Calculated properties

When ZrNi3B (space group Pm-3m) is calculated with GAM, the density of states N(E) averaged over approximately E_F ± 0.2 eV is 0.937 states/eV per atom, the G_VRH is 65.19 GPa, the E_Hill is 175.4 GPa, the C11 is 382.4 GPa, the C12 is 92.15 GPa and the C44 is 35.58 GPa. We ran GGA-PBEsol on strontium orthoplumbate (Sr2PbO4) (space group Pbam, #55) and found that its volume is 15.5 Å³/atom. Experiment gives it a volume of 15.47 Å³/atom (diffraction). We ran DFT-LDA on SrLa (space group P4/nmm) and found that its density of states N(E) averaged over approximately E_F ± 0.2 eV is 1.167 states/eV per atom. We ran r²SCAN+D3(BJ) on HfTi2Se6 (space group R-3, #148) and found that its density of states N(E) averaged over approximately E_F ± 0.2 eV is 0.119 states/eV per atom. We ran OFR2 on HfZr3Ga4Sb4 (space group I4mm) and found that its formation energy from the elements is -0.47 eV atom⁻¹. We ran GGA-PBEsol on LiSr2CuAs2 (space group P-6m2, #187) and found that its m_h* (harmonic average over directions) is 0.109 mₑ, its G_VRH is 40.76 GPa, its E_Hill is 97.40 GPa, its C11 is 125.3 GPa and its C12 is 27.22 GPa. We ran SevenNet-0 (machine-learned potential) on Ti2AgAl8 (space group P4/mmm) and found that its volume is 16.6 Å³/atom. We ran GGA-PBEsol on MgNiP (space group P4/nmm) and found that its formation energy from the elements is -0.65 eV atom⁻¹. When RbNaSc2S4 (space group P-6m2, #187) is calculated with GGA-PBEsol, the K_0 is 54 GPa. When MnCd3Te4 (space group P-43m) is calculated with HSE (remark: not the ground state), the density is 5.410 g cm⁻³, the mean NN distance is 2.797 angstrom, the a-axis lattice constant is 6.519 angstrom, the mean bond length at the Cd site for 4-fold coordination is 2.840 angstrom and the mean bond length at the Mn site for 4-fold coordination is 2.771 angstrom. When ZrTi3N4O2 (space group Amm2, #38) is calculated with r²SCAN+D3(BJ)-ATM, the average high-frequency dielectric constant is 7.130 and the mean long-wavelength refractive index is 2.670. When Y4LaAl5 (space group P4/mmm, #123) is calculated with r²SCAN, the volume is 24.2 Å³/atom. When CdRhNiHg (space group F-43m) (on the lattice of CdRhNiIn) is calculated with GGA-PBEsol (remark: without LO-TO splitting), the highest-frequency Γ mode without LO–TO splitting is 194 1/cm. We ran GGA-PBEsol on tetragonal strontium hafnate ((001) biaxial strain, ε = +3%) and found that its wavenumber of the lowest-lying optical phonon at the Brillouin zone centre (negative if imaginary) is -111.0 1/cm, its average high-frequency dielectric constant is 4.465, its mean long-wavelength refractive index is 2.113 and its birefringence (n_e − n_o) is 0.033. When scandium vanadate (ScVO4) (space group Cmcm, #63) is calculated with HSE, the calculated smallest direct gap is 4.610 eV. When ScVO4 (I41/amd) is measured, the optical gap is 3.49 eV (77 K, lowest band of the luminescence excitation spectrum). We ran GGA-PBEsol on orthorhombic barium indate ((001) biaxial strain, ε = +2%) and found that its E_strained − E_unstrained is 7.294 meV/atom and its average in-plane stress (tensile positive) is 3.394 GPa. We ran HSE on LiNaAlGaS4 (space group I-4, #82) and found that its calculated energy band gap is 4.39 eV. When CaZn2WO6 (space group R3, #146) is calculated with HSE, the calculated energy band gap is 4.41 eV. We ran GGA-PBEsol on SrLiBi (space group P-6m2, #187) and found that its C33 is 64.08 GPa, its C44 is 14.15 GPa, its isotropic Poisson ratio (VRH) is 0.216, its longitudinal wave velocity of the polycrystalline aggregate is 3.212 km/s, its S-wave velocity of the polycrystalline material is 1.932 km/s and its θ_D from the mean sound velocity is 206.0 K. When Li3SbSe2S2 (space group Fmm2, #42) is calculated with vdW-DF3-opt2, the volume is 23.2 Å³/atom. When TiAgAl2 (space group P-6m2, #187) is calculated with DFT-LDA (remark: without LO-TO splitting), the highest-frequency Γ mode without LO–TO splitting is 337 1/cm. We ran r²SCAN on Ti2MoCu (space group P4/mmm, #123) and found that its bulk resistivity at room temperature is 31.7 uOhm cm. When MgCu2Ga (space group P4/mmm) is calculated with HSE, the wavenumber of the lowest-lying optical phonon at the Brillouin zone centre (negative if imaginary) is 78.44 1/cm. We ran r²SCAN on AuCuGa (space group P3m1, #156) and found that its density is 12.10 g cm⁻³, its mean NN distance is 2.585 angstrom, its a-axis lattice constant is 4.308 angstrom, its length of lattice vector c is 2.821 angstrom and its avg. NN distance at the Ga site (11 neighbors) is 2.792 angstrom.